When Li$_4$NiPtSe$_4$ [Cm] is calculated with DFT (PBEsol), the mean distance from the Li site to its first shell of neighbours is 2.809 Å. We ran r²SCAN+D4 on C4H4GaI3N2 [P-1] (-3.6% biaxial strain in the (010) plane, other dimensions held) and found that its theoretical smallest direct gap is 2.465 eV. We ran DFT (PBEsol) on Ba$_3$CaTi$_4$O$_{10}$ [I4/mmm] and found that its transverse speed of sound in a polycrystal is 3.498 km/s and its elastic Debye temperature is 485.7 K. When PdSe$_2$ [Pa-3] (+2% uniaxial strain along [010], other dimensions held) is calculated with DFT (PBEsol), the theoretical band gap is 0.0 eV. When unstrained PdSe2 (Pbca) is measured, the band gap is 0.4 eV (powder, resistivity). We ran PET-OMAD-S (machine-learned potential) on CaSn$_4$Se$_5$ [R-3m] (+1.2% shear strain between [0001] and [11-20]) and found that its energy relative to the unstrained cell is 0.526 meV/atom and its shear stress is 0.532 GPa. When NbRe [Cmmm] is calculated with WC, the theoretical band gap is 0.0 eV. In experiments on NbRe (phase not stated), the band gap is 0 eV (a metal, no gap). When Nb$_3$MoAs$_6$ [Cm] (at 9 GPa) is calculated with DFT (PBEsol), the volume is 17 Å³/atom. When NbCo$_6$Cu$_5$ [Cmmm] (on the lattice of NbCo6Al5) is calculated with HSE06 hybrid DFT, the theoretical band gap is 0.0 eV. We ran LDA (VWN) on WTa2Al8 [C2/m] and found that its density of states within about 0.4 eV of the Fermi level is 0.403 states/eV per atom. We ran r²SCANh on Ga$_2$Se$_2$Te [I4$_1$md] and found that its theoretical smallest direct gap is 2.747 eV. When delafossite LaCuO$_2$ (-3% biaxial strain in the (11-20) plane) is calculated with HSE06 hybrid DFT, the theoretical band gap is 3.6 eV. We ran r2SCAN meta-GGA on Sn3Sb2Se6 [P-31m] (+0.75% shear strain between [11-20] and [0001]) and found that its mean distance to the nearest neighbour is 2.924 Å, its shortest distance from Sb to its first shell of neighbours is 2.895 Å and its longest distance from Sb to its first shell of neighbours is 2.904 Å. When TaNbSe [P4mm] is calculated with N12-SX, the theoretical band gap is 0.0 eV. We ran BEEF-vdW on MgTiGe2O7 [C2] (remark: doubtful) and found that its mean electron effective mass is 2.50 m_e. When CdSn$_4$Se$_5$ [I4/m] is calculated with r2SCAN meta-GGA, the formation energy is -0.4 eV/atom. When LaAu$_4$Al$_3$ [P4/mmm] (on the lattice of LaAu4Ga3) is calculated with HISS, the elastic constant C11 is 150.1 GPa, the elastic constant C12 is 59.73 GPa, the elastic constant C13 is 80.79 GPa, the elastic constant C33 is 180.9 GPa, the Poisson's ratio (Hill average) is 0.353 and the longitudinal speed of sound in a polycrystal is 3.735 km/s.